| Compound | Space group | System | Method | Remark | Result | experiment |
|---|---|---|---|---|---|---|
| ordered AgTe$_{0.25}$S$_{1.75}$ | P1, no. 1 | - | DFT-r2SCAN | - | static relative permittivity 11.7 | - |
| SrZn2F6 | C2/m | +1.2% biaxial strain in the (001) plane | DFT-PBEsol | - | cell volume per atom 14.8 A^3/atom | - |
| TiHfSi | P4/nmm, no. 129 | - | mBEEF | doubtful: it includes the strain energy of another functional's geometry | E$_f$ -0.69 eV atom⁻¹ | - |
| AlNaO$_2$ | I-42d, no. 122 | on the lattice of NaGaO2 | DFT-r2SCAN | without LO-TO splitting | top zone-centre optical mode 787 cm^-1 | - |
| InY$_3$O | Pm-3m, no. 221 | - | DFT (LDA) | - | electronic density of states near the Fermi level (within about 0.4 eV) 0.557 states/eV per atom | - |
| HfPtNiZn | F-43m | - | DFT-HSE06 | - | bulk modulus 173 GPa | - |
| Ba$_2$CN$_2$BrCl | Cm, no. 8 | - | SG4 | doubtful | hole eff. mass (directional harmonic avg.) 6.243 mₑ | - |
| SrAg2Ga | R-3m | -1.6% uniaxial strain along [1-100] | DFT-PBEsol | - | lowest zone-centre optic mode frequency (negative when imaginary) 47.31 cm^-1 | - |
| Au$_2$Pt$_3$ | R-3m, no. 166 | +1.5% shear strain between [11-20] and [0001] | DFT-r2SCAN | - | electronic density of states near the Fermi level (within about 0.2 eV) 0.928 states/eV per atom; energy relative to the unstrained structure 0.276 meV atom⁻¹; shear component of the stress tensor 0.383 GPa | - |
| BiZn$_4$CsAs$_2$ | P4/mmm, no. 123 | +1% uniaxial strain along [001] | DFT-PBEsol | - | cell volume per atom 24.5 A^3/atom | - |
| ordered Sr$_{1.5}$Ca$_{0.5}$Cu | P4/mmm, no. 123 | - | DFT-HSE06 | - | bulk modulus 19 GPa | - |
| fluorite-type CrO2 | Fm-3m | - | DFT (LDA) | - | magnetization M 0.67 μB per atom | CrO2 (P42/mnm): saturation moment per atom 0.63 μB (powder, 5 K, SQUID magnetometry) |
| LuCuSe$_2$ | P3m1, no. 156 | - | DFT-HSE06 | - | calculated bandgap 1.61 eV | - |
| MoCo$_3$N$_4$ | Pmn2$_1$, no. 31 | - | DFT-r2SCAN | - | lowest zone-centre optic mode frequency (negative when imaginary) 51.80 cm^-1 | - |
| Sn$_2$Pd$_3$Sc$_2$ | R3m, no. 160 | - | DFT-PBEsol | - | second-order elastic constant C$_{33}$ 185.7 GPa; second-order elastic constant C$_{44}$ 36.45 GPa; polycrystalline Poisson's ratio ν (Hill average) 0.366; isotropic aggregate V$_P$ 4.532 km/s; aggregate shear-wave velocity V$_S$ 2.083 km/s; Debye temperature from elastic constants 263.0 K | - |
| BaSi2 | P4332 | - | evGW0@r²SCAN | doubtful | calculated bandgap 0.32 eV | BaSi2 (phase not stated): band gap 1.3 eV (approximate value) |
| Ni$_2$PdW | I-4m2, no. 119 | - | EAM (force field) | - | lowest zone-centre optic mode frequency (negative when imaginary) 125.1 cm^-1 | - |
| CdI2-type HfSe$_2$ | - | +3.6% shear strain between [1-100] and [11-20] | r²SCANh | - | calculated minimum direct energy gap 2.040 eV | unstrained HfSe2 (1T, P-3m1): smallest direct gap 2.02 eV (reflectivity) |
| ZnCd$_2$MgO$_4$ | Imma, no. 74 | - | DFT (LDA) | - | calculated bandgap 0.23 eV | - |
| NaCl-type LaO | - | -3% biaxial strain in the (001) plane | CHGNet 0.3.0 (machine-learned potential) | - | cell volume per atom 17.0 A^3/atom | - |
| WZrK$_2$O$_6$ | Fm-3m, no. 225 | - | DFT (LDA) | doubtful | hole eff. mass (directional harmonic avg.) 1.484 mₑ | - |
| rock-salt MgSe | Fm-3m | +2.4% uniaxial strain along [001] | PET-OMAD-S (machine-learned potential) | - | energy relative to the unstrained structure 3.668 meV atom⁻¹; uniaxial stress (tension positive) 2.316 GPa | - |
| Sc$_2$SeO | R-3m, no. 166 | - | DFT-r2SCAN | - | calculated bandgap 0.00 eV | - |
| BaPtSe6 | P-1 | - | DFT-PBEsol | - | lowest zone-centre optic mode frequency (negative when imaginary) 29.68 cm^-1 | - |